{"compound": "LiTaO₃", "space_group": "Cmcm, #63", "method": "DFT (PBEsol)", "cell volume per atom [Å^3/atom]": 14, "experiment": "LiTaO3 (R3c): volume = 10.56 Å³/atom (diffraction)"}
{"compound": "Ge5Sn", "space_group": "P2/m", "method": "DFT (LDA)", "DOS within ~0.4 eV of EF [states/eV per atom]": 0.067}
{"compound": "KSr₂AsBr₂", "space_group": "P6̄m2, #187", "method": "PET-MAD-S 1.6 (machine-learned potential)", "bulk modulus K [GPa]": 26}
{"compound": "SnGeSiO6", "space_group": "P2", "method": "rigid-ion Morse (force field)", "remark": "without LO-TO splitting", "highest Γ-point phonon frequency [cm^-1]": 1049}
{"compound": "CsCl-type CsI", "space_group": "Pm3̄m, #221", "method": "DFT (PBE)", "remark": "without LO-TO splitting", "highest Γ-point phonon frequency [cm^-1]": 46, "experiment": "highest zone-centre phonon = 63.7 cm⁻¹ (give or take 1.7)"}
{"compound": "beta-Si3N4", "space_group": "P63/m", "system": "+1.6% biaxial strain in the (11-20) plane", "method": "DFT (PBEsol)", "lattice constant c [Å]": 2.957, "crystal density [g/cm3]": 3.117, "average nearest-neighbor distance [Å]": 1.743, "shortest N–neighbor distance in the first coordination shell [Å]": 1.738, "maximum first-shell bond length around nitrogen [Å]": 1.761, "out-of-plane strain normal to (112̄0) [%]": -1.188, "experiment": "unstrained Si3N4 (β (hP14), P63/m): a = 7.608, c = 2.911 Å; unstrained Si3N4 (β, P63/m): density = 3170 kg/m³"}
{"compound": "CdSe", "system": "isolated sheet", "method": "hybrid DFT (HSE06)", "ionisation energy [eV]": 5.5}
{"compound": "Ba₂PbTiO₆", "space_group": "P4mm, #99", "method": "hybrid DFT (HSE06)", "theoretical direct band gap [eV]": 2.546}
{"compound": "TiPt₂Pd", "space_group": "P4mm, #99", "method": "SCAN", "remark": "doubtful", "DOS within ~0.2 eV of EF [states/eV per atom]": 0.752}
{"compound": "PbS₂O₅", "space_group": "P2₁/c, #14", "system": "+3% (001) biaxial strain", "method": "DFT (PBE)", "remark": "doubtful", "electron band mass [m₀]": 1.61}
{"compound": "IrNiGe₂", "space_group": "Pmn2₁, #31", "method": "DFT (PBE)", "a [Å]": 3.632, "cell parameter along the b axis [Å]": 5.388, "lattice constant c [Å]": 6.140, "crystal density [g/cm3]": 10.95, "average nearest-neighbor distance [Å]": 2.430, "shortest Ir–neighbor distance in the first coordination shell [Å]": 2.430}
{"compound": "perovskite BaZrS₃", "space_group": "Pnma, #62", "system": "+2% (100) biaxial strain", "method": "DFT (PBEsol)", "energy difference ΔE with respect to the unstrained lattice [meV atom⁻¹]": 5.033, "average in-plane stress (tensile positive) [GPa]": 1.706}
{"compound": "VNiCu", "space_group": "Imm2, #44", "system": "ε_[001] = +3%, uniaxial", "method": "DFT (LDA)", "theoretical bandgap [eV]": 0.0}
{"compound": "Cd₂Nb₂O₇", "space_group": "Fd3̄m, #227", "method": "MACE-MPA-0 (machine-learned potential)", "G_VRH [GPa]": 73.05, "Hill-averaged Young's modulus [GPa]": 188.9, "elastic constant C11 [GPa]": 245.5, "elastic constant C12 [GPa]": 105.9, "elastic constant C44 [GPa]": 75.27, "Poisson's ratio (Voigt–Reuss–Hill average)": 0.293}
{"compound": "SrMgSe2", "space_group": "P4/mmm", "method": "r²SCAN+rVV10", "hole conductivity effective mass (directional harmonic mean) [m₀]": 0.368}
{"compound": "BiSb₃Se₂Te₄", "space_group": "Imm2, #44", "method": "DFT (r2SCAN)", "DOS within ~0.2 eV of EF [states/eV per atom]": 0.537}
{"compound": "Hf₃SnO₈", "space_group": "Immm, #71", "system": "fixed Ti₃SnO₈ cell", "method": "DFT (PBEsol)", "theoretical bandgap [eV]": 3.4}
{"compound": "TiVO₄", "space_group": "I4₁md, #109", "system": "+2.25% (001) biaxial strain, out-of-plane dimension fixed", "method": "DFT (PBEsol)", "magnetic moment per atom [Bohr magnetons per atom]": 0.2}
{"compound": "WTe₂", "system": "isolated sheet", "method": "DFT (LDA)", "average two-dimensional elastic modulus E2D [N/m]": 96.48}
{"compound": "AuYTe₂", "space_group": "P3m1, #156", "method": "DFT (PBEsol)", "ΔHf [eV per atom]": -0.7}
{"compound": "W₂MoReS₈", "space_group": "P3m1, #156", "method": "GFN1-xTB (tight binding)", "remark": "doubtful: it relaxed to a cell whose proportions differ from the given one's by over 8%; without LO-TO splitting", "highest Γ-point phonon frequency [cm^-1]": 442}
{"compound": "Zr₃GeO₈", "space_group": "Cm, #8", "method": "DFT (PBEsol)", "cell volume per atom [Å^3/atom]": 13, "experiment": "Zr3GeO8 (I-42m): volume = 10.91 Å³/atom (diffraction)"}
{"compound": "Cs₂MnTe₂", "space_group": "Ibam, #72", "method": "TASK", "largest local magnetic moment (spin contribution) [Bohr magnetons]": 4.463}
{"compound": "Zr₂N₂S", "space_group": "P6₃/mmc, #194", "system": "shear strain of +1.5% between the [11̄00] and [112̄0] directions", "method": "DFT (LDA)", "theoretical bandgap [eV]": 0.5, "experiment": "Zr2N2S (P63/mmc): optical gap = 2.9 eV (film, nanostructure, 99 nm, ellipsometry)"}
{"compound": "zinc-blende GaSb", "space_group": "F4̄3m, #216", "system": "ε_[001] = +1%, uniaxial", "method": "DFT (PBEsol)", "energy difference ΔE with respect to the unstrained lattice [meV atom⁻¹]": 0.411, "stress along the uniaxial loading direction (positive for tension) [GPa]": 0.548}
{"compound": "FeCoPd₂", "space_group": "Fm3̄m, #225", "method": "DFT (PBEsol)", "remark": "without LO-TO splitting", "highest Γ-point phonon frequency [cm^-1]": 197}
{"compound": "gray tin (Sn)", "system": "ε_[001] = -1.6%, uniaxial", "method": "DFT (PBE)", "lowest ω_opt(Γ) (< 0 if imaginary) [cm^-1]": 173.6}
{"compound": "gamma-TiCu", "method": "MACE-MPA-0 (machine-learned potential)", "cell volume per atom [Å^3/atom]": 14, "experiment": "volume = 14.22 Å³/atom (diffraction)"}
{"compound": "SiSn", "space_group": "Pmma, #51", "system": "ε_[010] = -3%, uniaxial", "method": "DFT (LDA)", "remark": "without LO-TO splitting", "highest Γ-point phonon frequency [cm^-1]": 410}
{"compound": "Au₂Br₃", "space_group": "R3̄c, #167", "method": "PET-OMat-S (machine-learned potential)", "lowest ω_opt(Γ) (< 0 if imaginary) [cm^-1]": -64.83}
{"compound": "Y₂ScInN₄", "space_group": "P2/m, #10", "method": "DFT (PBE)", "electron band mass [m₀]": 0.28}
{"compound": "Hg₂Zn₃S₄Se", "space_group": "R3m, #160", "method": "DFT (PBEsol)", "theoretical direct band gap [eV]": 0.307}